When PtSe2 (P-3m1) is measured, the volume is 20.18 Å³/atom (diffraction). PtSe2 in P-3m1 was studied in vdW-DF2, where its atomic volume equals 24.7 Å³ per atom.
CaI2 in P-3m1 was studied in SCAN, where its atomic volume equals 42.0 Å³ per atom.
Experimentally, NdTe2 (P4/nmm) has a volume of 29.30 Å³/atom (diffraction). NdTe2 in P4/nmm was studied in optB88-vdW, where its atomic volume equals 31.2 Å³ per atom.
Experimentally, VDyO4 (I41/amd) has a volume of 13.34 Å³/atom (diffraction). Within revPBE, zircon VDyO4 is found to have an atomic volume of 13.9 Å³ per atom.
Ni2LuB2C in I4/mmm was studied in r2SCAN+D4, where its atomic volume equals 10.3 Å³ per atom.
In the lab, NiSe2 (Pa-3) shows a volume of 17.65 Å³/atom (diffraction). pyrite-type NiSe2 in Pa-3 was studied in vdW-DF2, where its atomic volume equals 20.4 Å³ per atom.
In the lab, ScCl3 (R-3) shows a volume of 26.11 Å³/atom (293 K, diffraction). ScCl3 in R-3 was studied in MS2, where its atomic volume equals 28.1 Å³ per atom.
Within revPBE, chalcopyrite ZnSiAs2 is found to have an atomic volume of 22.6 Å³ per atom.
In experiments on Tl2O (R-3m), the volume is 22.51 Å³/atom (diffraction). Tl2O in R-3m was studied in revPBE (remark: it relaxed far from the starting structure), where its atomic volume equals 38.6 Å³ per atom.
Experimentally, Bi2S3 (Pnma) has a volume of 25.35 Å³/atom (diffraction). Within HSE06+D3, bismuthinite (Bi2S3) in Pnma is found to have an atomic volume of 23.6 Å³ per atom.
In experiments on Sc2O3 (Ia-3), the volume is 11.80 Å³/atom (diffraction). Within PBEsol, cubic Sc2O3 in Ia-3 is found to have an atomic volume of 11.7 Å³ per atom.
Experiment gives Li2GeO3 (Cmc21) a volume of 10.66 Å³/atom (diffraction). Li2GeO3 in Cmc21 was studied in BEEF-vdW, where its atomic volume equals 11.1 Å³ per atom.
In the lab, Pt3Er (Pm-3m) shows a volume of 16.63 Å³/atom (diffraction). Within vdW-DF3-opt2, L12 Pt3Er is found to have an atomic volume of 16.8 Å³ per atom.
When FeSb2O4 (P42/mbc) is measured, the volume is 15.58 Å³/atom (diffraction). FeSb2O4 in P4_2/mbc was studied in PBE, where its atomic volume equals 16.1 Å³ per atom.
Cr2HgS4 in Fd-3m was studied in PBE, where its atomic volume equals 19.7 Å³ per atom.
In the lab, NaGe3P3 (Pmc21) shows a volume of 22.51 Å³/atom (93 K, diffraction). Within r2SCAN+D3, NaGe3P3 in Pmc21 is found to have an atomic volume of 22.1 Å³ per atom.